Q: What does LAK give for CoGeIrSi in P2_1, no. 4 (+1.5% uniaxial strain along [100]) (remark: doubtful)?
A: The D(E) averaged from about 0.2 eV below to about 0.2 eV above EF is 0.214 states/eV per atom.

Task: estimate the SevenNet-l3i5 (machine-learned potential) result for Sc2InGaS6 in Cm.
Answer: bulk modulus 39 GPa

Q: What does PBEsol give for a 2D form of NbOSe (remark: doubtful)?
A: The workfunction is 5.33 eV.

Q: What does PBEsol give for Cd3MnAs2I2 in P3m1 (spins alternating (0001) planes)?
A: The magnetic moment per atom is 0.00 μ_B/atom.

Q: What does PBE+D3(BJ) give for orthorhombic Te2W (+2% uniaxial strain along [010])?
A: The D(E) averaged from about 0.4 eV below to about 0.4 eV above EF is 0.320 states/eV per atom, the strain energy per atom is 4.512 meV per atom and the applied uniaxial stress (σ > 0 for tension) is 2.839 GPa.

Task: estimate the SevenNet-0 (machine-learned potential) result for W2MoCo in Fm-3m (-0.8% uniaxial strain along [111]).
Answer: strain energy per atom 0.320 meV per atom and applied uniaxial stress (σ > 0 for tension) -0.875 GPa

Q: What does PBE give for InN3Sc2 in P-3m1, no. 164 (-0.8% biaxial strain in the (0001) plane)?
A: The atomic volume is 11.8 Å^3/atom.

Q: What does PBE+D3(BJ) give for Mo3NbS8 in P-6m2, no. 187 (+3% biaxial strain in the (0001) plane, other dimensions held) (remark: doubtful)?
A: The D(E) averaged from about 0.4 eV below to about 0.4 eV above EF is 0.195 states/eV per atom.

Task: estimate the rev-vdW-DF2 result for F2HNa3 in C2/m, no. 12 (+1.6% uniaxial strain along [100], other dimensions held).
Answer: CBM effective mass 1.02 m0

Task: estimate the MACE-MPA-0 (machine-learned potential) result for AlBN2 in P-4m2, no. 115.
Answer: relative energy vs. the Cm polymorph -12.80 meV per atom

Q: What does PBE give for N3Nb2Ta in Cmcm, no. 63 (Cmcm order with 44% unlike pairs)?
A: The ΔHf is -1.12 eV per atom.

When Cl3CsPb (Pm-3m) at ambient pressure is measured, the volume is 35.22 Å³/atom (diffraction).
Q: What does PBE give for cubic Cl3CsPb (at 2 GPa)?
A: The atomic volume is 34.8 Å^3/atom.

Task: estimate the PBE result for Li2PbSn in P4/mmm, no. 123.
Answer: calculated VBM–CBM gap 0.00 eV

Task: estimate the LDA result for a 2D form of Bi5SbSeTe8 (+1.5% uniaxial strain along a shortest lattice vector, other dimensions held).
Answer: EA 4.84 eV

Task: estimate the r2SCAN result for Ba2NbO6Ti in P4/mmm, no. 123.
Answer: atomic volume 13.3 Å^3/atom

Experimentally, CsSnI2Br (alloy, Pm-3m) has a band gap of 1.37 eV (film, optical absorption onset).
Task: estimate the B3PW91 result for CsSnI2Br perovskite in P4/mmm.
Answer: calculated lowest direct band-gap energy E_dir 1.356 eV

Q: What does PET-MAD-S 1.6 (machine-learned potential) give for RhCd in P63/mmc?
A: The atomic volume is 19.8 Å^3/atom.

Task: estimate the PBE result for BaBiNaO6Ti in F-43m, no. 216 (+2% uniaxial strain along [001], other dimensions held).
Answer: ⟨dNN⟩ 2.183 angstrom, shortest O nearest-neighbour distance 1.974 angstrom and maximum distance from O to its first-shell neighbors 2.143 angstrom

Q: What does PET-MAD-S 1.6 (machine-learned potential) give for PdPtTe4 in P2/m, no. 10 (+1% biaxial strain in the (001) plane)?
A: The atomic volume is 26.2 Å^3/atom.

Task: estimate the B3LYP result for LiS2Sb in P-3m1, no. 164.
Answer: calculated lowest direct band-gap energy E_dir 2.220 eV

Task: estimate the PBE result for LuAl3O6 in R3 (remark: doubtful: it includes the strain energy of another functional's geometry).
Answer: ΔHf -3.20 eV per atom

Task: estimate the r2SCAN result for Pb8Se7Te in C2/m (-2% biaxial strain in the (100) plane).
Answer: calculated lowest direct band-gap energy E_dir 0.356 eV

Task: estimate the PBE0 result for In2TeS in Fmmm (+1.6% uniaxial strain along [001]).
Answer: calculated VBM–CBM gap 0.99 eV

Q: What does PBE give for La2YAlO6 in R-3 (on the lattice of La2ScAlO6)?
A: The ⟨dNN⟩ is 2.010 angstrom and the average of the 6 shortest interatomic distances from the Y site is 2.170 angstrom.

Task: estimate the PBEsol result for Cd2SnGeO6 in R3.
Answer: atomic volume 11.3 Å^3/atom

Task: estimate the PBE+D3(BJ) result for NbSSe in P-6m2, no. 187 (P-6m2 order with 30% unlike pairs) (remark: doubtful).
Answer: D(E) averaged from about 0.4 eV below to about 0.4 eV above EF 0.707 states/eV per atom

Q: What does rSCAN give for a sheet of MoReS2Se2 (+1.5% uniaxial strain in its plane, at right angles to a shortest lattice vector)?
A: The D(E) averaged from about 0.2 eV below to about 0.2 eV above EF is 0.444 states/eV per atom.

Q: What does LDA give for P2SrZn2 in P-3m1, no. 164 (+1.5% shear strain between [11-20] and [0001])?
A: The direction-averaged hole mass mh (harmonic mean) is 0.207 m0, the strain energy per atom is 0.573 meV per atom and the τ is 0.635 GPa.

Task: estimate the r2SCAN result for ordered MoSe1.5Te0.5 in P3m1, no. 156 (remark: doubtful: it includes the strain energy of another functional's geometry).
Answer: ΔHf -0.59 eV per atom

Task: estimate the PBE result for ordered In0.5Al0.5Sb in Cm, no. 8 (+2% uniaxial strain along [001], other dimensions held).
Answer: direction-averaged hole mass mh (harmonic mean) 0.080 m0

Task: estimate the PBE result for a 2D form of NbS2.
Answer: workfunction 6.22 eV

Task: estimate the PBEsol result for ordered Si0.75Ge0.25O2 in P2, no. 3.
Answer: average of the 6 shortest interatomic distances from the Si site 1.792 angstrom